Calculated properties

- CS<sub>14</sub> (R-3m): optB88-vdW cell volume per atom 25.0 Å³ per atom; vs experiment: volume = 25.30 Å³/atom (diffraction)
- NbMoNi<sub>3</sub>Al<sub>3</sub> (Pmm2): r²SCAN cell volume per atom 13.4 Å³ per atom
- Co3Ni2 (R-3m): PBEsol cell volume per atom 10.4 Å³ per atom
- CH<sub>8</sub>AsN<sub>3</sub>O<sub>4</sub> (P2<sub>1</sub>/c), at 8 GPa: PET-MAD-S 1.6+D3(BJ) (machine-learned potential) cell volume per atom 7.3 Å³ per atom; vs experiment: CH8AsN3O4 (P21/c) at ambient pressure: volume = 9.58 Å³/atom (295 K, diffraction)
- RuTeCl (P1): r²SCAN+rVV10 cell volume per atom 23.1 Å³ per atom
- Co<sub>3</sub>SiGe<sub>2</sub> (P-3m1): PET-OMat-S (machine-learned potential) cell volume per atom 12.0 Å³ per atom
- ordered Mg<sub>0.4</sub>Cd<sub>0.4</sub>Zn<sub>0.2</sub>Se (Imm2): PBEsol cell volume per atom 26.2 Å³ per atom
- Sn<sub>3</sub>SeTe<sub>2</sub> (I4/mmm): mBEEF cell volume per atom 30.3 Å³ per atom
- TaMoWReSe8 (Pmm2): vdW-DF cell volume per atom 23.4 Å³ per atom
- Co<sub>3</sub>Cu<sub>2</sub>Pd<sub>2</sub>Ni (P-4m2): r²SCAN cell volume per atom 12.2 Å³ per atom
- Y6Cu6InGe2 (C2/m), at 5 GPa: r²SCAN cell volume per atom 19.1 Å³ per atom
- tetragonal CHN (I4mm), at 0.5 GPa: HSE06+D3 cell volume per atom 13.0 Å³ per atom
- RhPt<sub>3</sub> (Pm-3m): PBEsol cell volume per atom 14.6 Å³ per atom
- In5N2Sb3 (Imm2), at 3 GPa: PET-OMat-S (machine-learned potential) cell volume per atom 23.0 Å³ per atom
- W<sub>2</sub>TiS<sub>5</sub>Te (Cm), -1% biaxial strain in the (001) plane: PET-OMat-S+D3(BJ) (machine-learned potential) cell volume per atom 18.8 Å³ per atom
- RhAl<sub>5</sub> (P-3m1): r²SCAN cell volume per atom 15.4 Å³ per atom
- Cs<sub>2</sub>MgPbP<sub>2</sub> (P-4m2): PBEsol cell volume per atom 31.5 Å³ per atom
- CaNaAuGeS<sub>4</sub> (C2), -3% biaxial strain in the (010) plane: r²SCAN cell volume per atom 22.7 Å³ per atom
- CoPSe (cobalt phosphoselenide) (P2<sub>1</sub>/c), at 12 GPa: SOGGA11 cell volume per atom 13.9 Å³ per atom
- Nb<sub>2</sub>Ni<sub>5</sub>Al (Pmmm): PBEsol cell volume per atom 12.7 Å³ per atom
- Ca<sub>3</sub>GeO (Imma), -1% uniaxial strain along [100]: HSE06 cell volume per atom 20.9 Å³ per atom; vs experiment: unstrained Ca3GeO (Pm-3m): volume = 21.14 Å³/atom (diffraction)
- Na<sub>3</sub>AlF<sub>6</sub> (trisodium hexafluoroaluminate) (I4/mmm), at 10 GPa: TPSS cell volume per atom 12.4 Å³ per atom; vs experiment: Na3AlF6 (P21/c) at ambient pressure: volume = 11.72 Å³/atom (diffraction)
- ordered Cd<sub>0.75</sub>Mg<sub>0.25</sub>S<sub>0.5</sub>Se<sub>0.5</sub> (Cmmm): LDA cell volume per atom 20.1 Å³ per atom
- NbRu<sub>5</sub>Al<sub>4</sub> (P4/mmm), at 5 GPa: r²SCAN cell volume per atom 13.6 Å³ per atom
- Zr<sub>3</sub>NbAl<sub>2</sub>C<sub>2</sub> (P3m1): PET-OMat-S (machine-learned potential) cell volume per atom 16.7 Å³ per atom
- ordered Hf<sub>0.8</sub>Zr<sub>0.2</sub>S<sub>1.2</sub>Se<sub>0.8</sub> (P3m1), at 0.5 GPa: MACE-MPA-0+D3(BJ) (machine-learned potential) cell volume per atom 22.3 Å³ per atom
- IrCoSi (P4/nmm): PBEsol cell volume per atom 12.2 Å³ per atom
- ordered ScIr<sub>2</sub>Sn<sub>0.5</sub>Ge<sub>0.5</sub> (P4/nmm): r²SCAN cell volume per atom 15.8 Å³ per atom
- rock-salt BaS (Fm-3m): MACE-MPA-0 (machine-learned potential) cell volume per atom 33.8 Å³ per atom; vs experiment: volume = 32.58 Å³/atom (diffraction)
- Ag<sub>2</sub>Te<sub>2</sub>S (C2/m), -1.5% uniaxial strain along [010]: PBEsol cell volume per atom 26.0 Å³ per atom
- Sr<sub>4</sub>WSnO<sub>8</sub> (P4/mmm): SCAN cell volume per atom 14.4 Å³ per atom
- Ti<sub>4</sub>BC (Imma): PBEsol cell volume per atom 13.6 Å³ per atom